{"formula": "orthorhombic aluminium tantalate", "sg": "Pbcn", "xc": "r²SCAN", "κ_lat along the a axis at room temperature from the phonon Boltzmann equation in r2SCAN [W/m·K]": 14.09, "BTE-calculated b-direction phonon thermal conductivity κph at room temperature in r2SCAN [W/m·K]": 6.89, "lattice thermal conductivity κL in the c direction at room temperature from the phonon BTE with the r2SCAN functional [W/m·K]": 12.61, "phonon mean free path at which the normalized cumulative κL reaches 0.5 (BTE with r2SCAN, T = 300 K) [nm]": 48.0, "average LTC at room temperature excluding isotope scattering, from r2SCAN Boltzmann transport calculations [W/m·K]": 11.24, "4ph scattering rate Γ_4ph normalised by the total rate for heat-carrying modes at room temperature (BTE with r2SCAN force constants) [%]": 5.0, "measured": "AlTaO4 (C2/m): thermal conductivity = 3.9 W/(m K) (polycrystal, 94.5% dense, 298 K, laser flash with DSC heat capacity)"}
{"formula": "Mg2CdZn2S5", "sg": "I-4m2", "xc": "r2SCAN+rVV10", "κ_lat along the a axis at room temperature from the phonon Boltzmann equation in r2SCAN [W/m·K]": 10.67, "BTE-calculated b-direction phonon thermal conductivity κph at room temperature in r2SCAN [W/m·K]": 10.67, "lattice thermal conductivity κL in the c direction at room temperature from the phonon BTE with the r2SCAN functional [W/m·K]": 6.20, "phonon mean free path at which the normalized cumulative κL reaches 0.5 (BTE with r2SCAN, T = 300 K) [nm]": 77.6, "average LTC at room temperature excluding isotope scattering, from r2SCAN Boltzmann transport calculations [W/m·K]": 9.49, "4ph scattering rate Γ_4ph normalised by the total rate for heat-carrying modes at room temperature (BTE with r2SCAN force constants) [%]": 12.8}
{"formula": "monoclinic Ca3Ga2N4", "sg": "C2/c", "xc": "r²SCAN", "κ_lat along the a axis at room temperature from the phonon Boltzmann equation in r2SCAN [W/m·K]": 4.48, "BTE-calculated b-direction phonon thermal conductivity κph at room temperature in r2SCAN [W/m·K]": 4.38, "lattice thermal conductivity κL in the c direction at room temperature from the phonon BTE with the r2SCAN functional [W/m·K]": 5.23, "phonon mean free path at which the normalized cumulative κL reaches 0.5 (BTE with r2SCAN, T = 300 K) [nm]": 40.9, "average LTC at room temperature excluding isotope scattering, from r2SCAN Boltzmann transport calculations [W/m·K]": 4.73, "4ph scattering rate Γ_4ph normalised by the total rate for heat-carrying modes at room temperature (BTE with r2SCAN force constants) [%]": 10.5}
{"formula": "rhombohedral Mg2In3CrS8", "sg": "R-3m", "xc": "r²SCAN", "remark": "without scattering by spins", "κ_lat along the a axis at room temperature from the phonon Boltzmann equation in r2SCAN [W/m·K]": 7.40, "BTE-calculated b-direction phonon thermal conductivity κph at room temperature in r2SCAN [W/m·K]": 7.40, "lattice thermal conductivity κL in the c direction at room temperature from the phonon BTE with the r2SCAN functional [W/m·K]": 7.24, "average LTC at room temperature excluding isotope scattering, from r2SCAN Boltzmann transport calculations [W/m·K]": 7.37, "lattice thermal conductivity along the most conductive direction at room temperature (BTE, r2SCAN) [W/m·K]": 7.40}